tetragonal PbTiO₃ [P4mm, No. 99]
functional: GGA-PBE
V/N: 14.0 Å³/atom
experimental value: volume 12.62 Å³/atom (298 K, diffraction)

TiRuIrAl [P4mm, No. 99], uniaxially strained by +1% along [110]
functional: GGA-PBE
V/N: 14.3 Å³/atom

WAl₄ [I4/m, No. 87], under biaxial strain of -2.4% in the (100) plane
functional: SevenNet-0 (machine-learned potential)
V/N: 15.1 Å³/atom

Sr₂HfZrO₆ [Amm2, No. 38]
functional: MACE-MPA-0 (machine-learned potential)
V/N: 14.6 Å³/atom

KLaRu₂O₆ [P4/mmm, No. 123], uniaxially strained by -2.4% along [001]
functional: SevenNet-0 (machine-learned potential)
V/N: 12.5 Å³/atom

LiCoMn₃O₈ [R3̄m, No. 166]
functional: PBE+U
V/N: 11.2 Å³/atom

IrCoSi₂ [P2₁, No. 4]
functional: GGA-PBEsol
V/N: 12.0 Å³/atom

CuAu-ordered Ga₂AsP
functional: GFN1-xTB (tight binding)
V/N: 23.2 Å³/atom

Mn₂TiO₄ [Fd3̄m, No. 227], pressure: 10 GPa
functional: MACE-MPA-0 (machine-learned potential)
V/N: 11.6 Å³/atom
experimental value: Mn2TiO4 (Fd-3m) at ambient pressure: volume 11.67 Å³/atom (diffraction)

B20 MnSi [P213], -2.4% uniaxial strain along [110]
functional: GGA-PBEsol
V/N: 11.0 Å³/atom
experimental value: unstrained MnSi (P213): volume 11.84 Å³/atom (diffraction)

AlB₅P₆ [Amm2, No. 38], pressure: 1 GPa
functional: r2SCAN+rVV10
V/N: 16.8 Å³/atom

Eu5Mn2Si6 [R-3m]
functional: PBE+U
V/N: 25.2 Å³/atom

HgZnSSe [P3m1, No. 156], under biaxial strain of -3% in the (0001) plane
functional: Stillinger-Weber (force field)
V/N: 23.0 Å³/atom

MnPtAgGe [F4̄3m, No. 216]
functional: MACE-MPA-0 (machine-learned potential)
V/N: 16.1 Å³/atom

Dy₂CdFe₂Sn₃ [Cmcm, No. 63]
functional: GGA-PBE
V/N: 22.3 Å³/atom

GeBi₂Te₄ [I4̄m2, No. 119]
functional: GFN1-xTB (tight binding)
V/N: 29.2 Å³/atom
experimental value: GeBi2Te4 (R-3m): volume 29.61 Å³/atom (diffraction)